DFT results

At the rev-vdW-DF2 level, As2I2F11 in C2 shows a ΔE_f of -1.79 eV/atom.
At the PET-OMat-S (machine-learned potential) level, Zn2GeSiN4 in Pc shows a ΔE_f of -0.54 eV/atom.
At the PBE+U level, LiCo2P2O8 in C2 shows a ΔE_f of -2.26 eV/atom.
According to rev-vdW-DF2, CdSn2MgO4 in P4mm has a ΔE_f of -1.46 eV/atom.
At the GGA-PBEsol level, Zn5S3Se2 in R3m shows a ΔE_f of -0.74 eV/atom.
According to PET-MAD-S 1.6 (machine-learned potential), WMoSi4 in C2/m has a ΔE_f of -0.39 eV/atom.
According to PET-OMAD-S (machine-learned potential), Cs2ClBr in P4mm has a ΔE_f of -1.94 eV/atom.
At the r²SCAN level, Y3Pt4 in R-3 shows a ΔE_f of -1.31 eV/atom.
At the r²SCAN level, ReTe2 in P-3m1 (remark: doubtful: it includes the strain energy of another functional's geometry) shows a ΔE_f of 0.24 eV/atom.
At the LDA level, Pd3Ga2Sn2 in Cm (remark: doubtful: it includes the strain energy of another functional's geometry) shows a ΔE_f of -0.44 eV/atom.
According to GGA-PBEsol, SnGe2Te3 in I4/mmm has a ΔE_f of -0.14 eV/atom.
According to SevenNet-l3i5 (machine-learned potential), Pt3NiTe4 in R3m (remark: doubtful: it includes the strain energy of another functional's geometry) has a ΔE_f of -0.31 eV/atom.
At the LDA level, YInO3 in R3c (remark: doubtful: it includes the strain energy of another functional's geometry) shows a ΔE_f of -2.88 eV/atom.
At the MACE-MPA-0 (machine-learned potential) level, tetrataenite (NiFe) shows a ΔE_f of -0.05 eV/atom.
At the SCAN level, Al5P4As in Cm (remark: doubtful: it includes the strain energy of another functional's geometry) shows a ΔE_f of -0.73 eV/atom.
According to PET-OMAD-S (machine-learned potential), PbMoCSn in Pmm2 has a ΔE_f of 0.76 eV/atom.
At the PW91 level, VMo7N8 in P3m1 (remark: doubtful: it includes the strain energy of another functional's geometry) shows a ΔE_f of -0.53 eV/atom.
At the SevenNet-0+D3(BJ) (machine-learned potential) level, silica in P1 shows a ΔE_f of -2.80 eV/atom. In the lab, SiO2 (phase not stated) shows a formation enthalpy of -910 kJ/mol, or -3.14 eV/atom (298 K).
At the LDA level, ScNbPb2F6 in Amm2 (remark: doubtful: it includes the strain energy of another functional's geometry) shows a ΔE_f of -2.50 eV/atom.
According to GGA-PBE, GeSi3 in R3 has a ΔE_f of 0.02 eV/atom.
According to r²SCAN, Hf2CN in Pm has a ΔE_f of -1.65 eV/atom.
At the GGA-PBEsol level, Ti4IrPd3 in P4/mmm shows a ΔE_f of -0.59 eV/atom.
At the PET-OMat-S+D3(BJ) (machine-learned potential) level, YScInN3 in Cmmm shows a ΔE_f of -1.26 eV/atom.
According to LDA, rock-salt LiCl in Fm-3m has a ΔE_f of -2.04 eV/atom. Experiment gives LiCl (Fm-3m) a formation enthalpy of -408.5 kJ/mol, or -2.117 eV/atom (compiled standard enthalpy).
At the MACE-MPA-0 (machine-learned potential) level, In4AlP2Sb3 in Imm2 shows a ΔE_f of -0.16 eV/atom.
According to GGA-PBEsol, Pb2HfTiO6 in P4mm has a ΔE_f of -2.54 eV/atom.
At the GGA-PBEsol level, YGaN2 in R-3m shows a ΔE_f of -0.94 eV/atom.
At the LDA level, W3MoS4Te4 in P3m1 (remark: doubtful: it includes the strain energy of another functional's geometry) shows a ΔE_f of -0.57 eV/atom.
At the GGA-PBE level, In4AlN2As3 in R3m shows a ΔE_f of 0.09 eV/atom.
According to GGA-PBEsol, Sc6FeTe2 in P-62m has a ΔE_f of -0.67 eV/atom.
According to GGA-PBEsol, HfNbO4 in Pc (remark: doubtful: it includes the strain energy of another functional's geometry) has a ΔE_f of -3.02 eV/atom.
At the PET-OMat-S (machine-learned potential) level, Pb2SeTe in Cm shows a ΔE_f of -0.48 eV/atom.